Calculated properties

At the r²SCAN+rVV10 level, LaCu2GaSe4 in I-42m shows a volume of 22.0 Å³/atom.
At the r²SCAN+rVV10 level, tetragonal LuBiO4 in P4/nbm, tetragonal shows a density of 9.93 g/cm³, an energy above competing phases of -34 meV/atom and a cohesive energy of 5.35 eV/atom.
According to VASP (PBE), 10 µm of 3C-Al3GaN4, doped to 2e15 cm⁻³ has a breakdown voltage of 2320 V, a log10 of the tunnelling current at breakdown of -10.5 A/cm², a field at which electrons ionise 10⁴ times per cm of 3.57 MV/cm, an electrons' drift velocity at breakdown of 1.10 10⁷ cm/s and a holes' ionisation threshold of 4.02 eV.
According to r²SCAN+rVV10, the (10-11) face of hexagonal BaSi2 in P6/mmm, hexagonal has a surface energy of 0.54 J/m2.
According to r²SCAN+rVV10, orthorhombic KCl3 in Pnma, orthorhombic has a volume of 26.4 Å³/atom.
According to r2SCAN, tetragonal Li8Pd5H6 in I4/mmm, tetragonal has a density of 5.01 g/cm³, an energy above competing phases of 21 meV/atom, a cohesive energy of 2.91 eV/atom and a states at Fermi level of 0.16 per eV per atom.
According to r²SCAN+rVV10, tetragonal MgMo4B4 in P-4m2, tetragonal has a bulk modulus of 194 GPa, a shear modulus of 161 GPa and a Young's modulus of 378 GPa.
According to r²SCAN+rVV10, Ni2NbSe6 in P-3m1 (remark: the magnetic order is undecided) has a net magnetic moment of 0.05 μB/atom.
At the HSE06 defect energies with mass action level, WS2, doped with 10^19.8 cm⁻³ Ta, grown at 1100 °C with anion share 0.3 (remark: in holes, at the solubility limit) shows a log10 of the doping limit per cm³ of 20.75.
According to r2SCAN, RbNa2BaH5 in P4/mmm has a density of 2.60 g/cm³, an energy above competing phases of 28 meV/atom and a cohesive energy of 2.22 eV/atom.
According to r2SCAN, cubic CeRu3C in Pm-3m, cubic has a volume of 14.4 Å³/atom.
At the r²SCAN+rVV10 level, monoclinic Ca2BiF in P21/c, monoclinic shows a density of 4.93 g/cm³ and a cohesive energy of 4.23 eV/atom.
According to r2SCAN, tetragonal Lu4Pd3 in I4/mmm, tetragonal has a volume of 21.5 Å³/atom.
At the HSE06 level, cubic Tl3PS4 in I-43m, cubic shows a calculated least direct gap of 2.47 eV. As measured, Tl3PS4 (Pnma) has a band gap of 2.0 eV (from S K emission and absorption edges, error 0.2 eV, X-ray emission and absorption).
At the RPBE level, the (100) face of orthorhombic LaNi2Al3 in Cmcm, orthorhombic shows an energy of CH4's fragments side by side in RPBE of 0.26 eV.
According to r²SCAN+rVV10, tetragonal HgSO4 in I41/amd, tetragonal has a volume of 12.8 Å³/atom. As measured, HgSO4 (Pmn21) has a volume of 12.59 Å³/atom (diffraction).